Compound & Symmetry & Functional & Remark & Computed electronic band gap [eV] & measured \\
\hline
hexagonal BaO & P6$_3$/mmc & HSE06 & - & 3.48 & BaO (rocksalt, Fm-3m): band gap 4.0 eV \\
tetragonal SrBa$_5$Te$_2$O$_{12}$ & I4$_1$/a & HSE06 & - & 5.36 & - \\
Mg2ZnSb2 & P3m1 & HSE06 & without spin-orbit coupling & 0.26 & - \\
orthorhombic SnMgN$_2$ & - & HSE06 & - & 2.30 & SnMgN2 (alloy, Fm-3m): band gap 2.3 eV \\